1. C6H6INO in P21, at 0.5 gigapascals: RS-DDH calculated band gap 5.56 eV
2. Sn2As2Se5 in P-3m1, +4.5% shear strain between [1-100] and [0001]: rev-vdW-DF2 (remark: doubtful: the gap is so narrow that the bands may be crossed or inverted) calculated band gap 0.05 eV
3. AuSnSb in P3m1: HSE06 calculated band gap 0.00 eV
4. Cd4HgSeTe4 in I4mm, fixed Pb4HgSeTe4 cell: r2SCAN+rVV10 calculated band gap 0.00 eV
5. Ga6PAs5 in C2, +3% [100] uniaxial strain, lateral dimensions fixed: DD-RSH-CAM calculated band gap 1.23 eV
6. CaY2O4 in Fd-3m: HSE06 calculated band gap 5.81 eV
7. Pt3Co4Ni in Pm: r2SCAN calculated band gap 0.00 eV
8. SC16 gallium monoarsenide in Pa-3, +1% [110] uniaxial strain: HISS calculated band gap 0.29 eV [experimental value: unstrained GaAs (zincblende, F-43m): band gap 1.42 eV (300 K, spectroscopic ellipsometry)]